Computed values

* Cs2Se3 (space group Cmc21): HSE06@PBE calculated band gap 1.46 eV
* rock salt lithium fluoride: r2SCAN atomic volume 7.9 A^3/atom [observed: volume = 8.17 Å³/atom (diffraction)]
* RuCo5 (space group P-3m1), -1.2% biaxial strain parallel to (0001): PBE D(E) averaged from about 0.4 eV below to about 0.4 eV above EF 1.044 states/eV per atom, spin polarisation near the Fermi level -42.87 %, largest single-site spin moment (m_max) 1.660 μB, strain energy Es 5.185 meV per atom, mean in-plane stress (negative in compression) -5.729 GPa
* FeSb2 (iron diantimonide) (space group I4/mcm), uniaxial strain ∥ [001]: +0.5%: MACE-MPA-0 (machine-learned potential) strain energy Es 0.137 meV per atom, tension-positive uniaxial stress 0.457 GPa
* TlGaBi2 (space group P3m1), fixed InGaBi2 cell: PBEsol D(E) averaged from about 0.2 eV below to about 0.2 eV above EF 0.195 states/eV per atom
* SiGe5N8 (space group Pm), +1.5% biaxial strain in the (010) plane: r2SCAN calculated band gap 2.64 eV
* h-boron nitride, uniaxial strain ∥ [0001]: +1%: HSE06 calculated band gap 4.86 eV [observed: unstrained BN (hexagonal, P63/mmc): band gap = 6.0 eV]
* TaSiC2 (space group P3m1): PBEsol ρ_calc 7.964 g/cm³, mean nearest-neighbour distance 1.966 Å, unit-cell edge length a 3.203 Å, lattice parameter c 10.94 Å, avg. NN distance at the Ta site (4 neighbors) 2.062 Å
* Nb4SiS4, two-dimensional (2D) nanosheet: PBEsol (remark: doubtful) electron work function 5.42 eV
* Cu4SiCO6 (space group C2), at 2 GPa: RPBE atomic volume 14.6 A^3/atom
* chalcopyrite ZnGeAs2 (space group I-42d): BLYP atomic volume 25.5 A^3/atom [observed: volume = 22.40 Å³/atom (diffraction)]
* TiIr2PdSi4 (space group Pm), fixed TiIr2NiSi4 cell: r2SCAN+rVV10 D(E) averaged from about 0.2 eV below to about 0.2 eV above EF 0.364 states/eV per atom
* ZnIn2SiO6 (space group R-3), (0001) plane strained biaxially by +3%, remaining dimensions unchanged: PBE mean nearest-neighbour distance 1.948 Å, shortest In–neighbor distance in the first coordination shell 2.154 Å, first-shell In bond distance (max.) 2.154 Å
* ordered LiTa0.5Nb0.5O3 (space group C2), uniaxial strain ∥ [010]: +0.5%: SevenNet-l3i5+D3(BJ) (machine-learned potential) atomic volume 11.9 A^3/atom
* ThRu2 (space group Fd-3m), -1% biaxial strain in the (001) plane: PBEsol (remark: doubtful: the average over energy may be far from the value at the Fermi level itself, and can even change the other way) D(E) averaged from about 0.2 eV below to about 0.2 eV above EF 1.188 states/eV per atom
* Rb2AgVO4 (space group Cmc21): PBE+U unit-cell edge length a 6.083 Å, cell length b 13.05 Å, lattice parameter c 8.085 Å